compound	symmetry	case	measured	method	remark	result
chalcopyrite CdSnAs₂	-	Se on the Cd site, 1 out of 8	-	DFT (PBEsol)	doubtful	net spin moment of the cell 0.250 μB; largest spin moment on one atom 0.039 μB
Fe₂Pt₉Zn	P4/mmm, no. 123	neutral Fe-on-Pt antisite defect (site 1 of 4), 48-atom simulation cell	-	r²SCAN+rVV10	-	density of states within about 0.4 eV of the Fermi level 0.642 states/eV per atom; spin polarisation near the Fermi level -5.60 %; net spin moment of the cell 42.06 μB; largest spin moment on one atom 3.588 μB
BaSiO3	P212121	-	-	DFT (PBEsol)	-	theoretical widest gap near the Fermi level 4.723 eV; theoretical gap between filled and empty levels 4.723 eV
W₃Ru	Pm3̄n, no. 223	-	-	MS0	-	density of states within about 0.4 eV of the Fermi level 0.925 states/eV per atom
hexagonal CdTe	-	vanadium on the Cd site, 1 out of 18	-	DFT (r2SCAN)	doubtful: the run may have ended in a false, metastable or unconverged electronic or spin state	mean distance from the doped site to its 4 nearest neighbours 2.741 Å
ScTaO₄	P2/m, no. 10	neutral Ta-site vacancy, 24-atom simulation cell	-	r²SCAN+rVV10	doubtful: the cell, or its vacuum, may be too small for this result	net spin moment of the cell 3 μB; largest spin moment on one atom 0.636 μB
Hf₄ZrS₈Te₂	C2/m, no. 12	sheet, number of layers: 2	-	vdW-DF2	-	electron affinity 5.11 eV
NaHS	Pmc2₁, no. 26	-	-	hybrid DFT (HSE06)	-	onset of strong absorption (10 per μm) 5.643 eV; reflectance at 589 nm 6.546 %; refractive index at 589 nm 1.688; extinction coefficient at 589 nm 0.000; refractive index at 193 nm 2.306; extinction coefficient at 193 nm 0.311
Ba₂Al (101̄0) surface	P6̄2m, no. 189	d_slab = 7.6 Å	-	DFT (LDA)	doubtful: it includes the strain energy of another functional's geometry	surface energy 0.63 J/m2
ordered Sn₀.₂₅Ge₀.₇₅	Cm, no. 8	Bi on the Ge site (site 10 of 12), 1 out of 36	-	DFT (r2SCAN)	-	substitution energy 0.84 eV
TlSe-type KInS₂	I4/mcm, no. 140	Si on the In site, 1 out of 8	-	mTASK	-	theoretical widest gap near the Fermi level 3.306 eV; theoretical gap between filled and empty levels 0.000 eV
Nb2Fe	I4/mmm	neutral Fe vacancy, 27-atom cell	-	PBEsol+DMFT	-	largest lasting moment of a d shell in the paramagnet 0.758 μB; largest instantaneous moment of a d shell 1.896 μB
Ti2CF2	P-3m1	neutral F interstitial, 35-atom cell	-	rVV10	-	density of states within about 0.4 eV of the Fermi level 0.342 states/eV per atom
pyrite PtN₂	-	-	-	hybrid DFT (HSE06)	-	theoretical band gap 2.57 eV
LaSc4Ni5	P4/mmm	-	-	DFT (PBEsol)	-	density of states within about 0.4 eV of the Fermi level 0.704 states/eV per atom
W₂Co₃Ni₃	R32, no. 155	-	-	DFT (r2SCAN)	-	volume 11.7 Å³/atom
3R-AgGaO₂	-	Fe on the Ga site, 1 out of 13	undoped AgGaO2 (3-layer polytype, R-3m): band gap = 2.5 eV (powder, diffuse reflectance)	hybrid DFT (HSE06)	-	theoretical widest gap near the Fermi level 2.055 eV; theoretical gap between filled and empty levels 2.055 eV; net spin moment of the cell 5 μB; largest spin moment on one atom 4.185 μB
SnGeSi (010) surface	Imma, no. 74	6.3 Å slab, dangling bonds saturated with H	-	DFT (r2SCAN)	-	electron affinity 3.65 eV
ordered Ge₁.₅Si₁.₅N₄	Cc, no. 9	neutral Ge-site vacancy (site 1 of 3), 28-atom simulation cell	-	DFT (LDA)	-	theoretical widest gap near the Fermi level 2.559 eV; theoretical gap between filled and empty levels 0.000 eV
Mg₂RhAl₄Ge₂	C2/m, no. 12	neutral Ge-site vacancy, 36-atom simulation cell	-	DFT (r2SCAN)	-	mean outward shift of the defect site's first shell of neighbours -0.075 Å; largest shift of a host atom 0.211 Å
EuHgPb	P63mc	-	-	hybrid DFT (HSE06)	-	net magnetic moment 2.34 μB/atom
HfAg	P4/nmm, no. 129	-	-	rev-vdW-DF2	-	theoretical band gap 0.00 eV
SrMgAl₄	P3̄m1, no. 164	Ag on the Mg site, 1 out of 9	-	DFT (r2SCAN)	-	substitution energy 0.56 eV
Sr₂Au₃Zn₄Al	C222, no. 21	Hg on the Au site (5-fold site), 1 out of 9	-	PET-MAD-S 1.6 (machine-learned potential)	doubtful: the cells may differ in a second way, such as a distortion that only some of them made, so their differences needn't come from the stated change	substitution energy 0.71 eV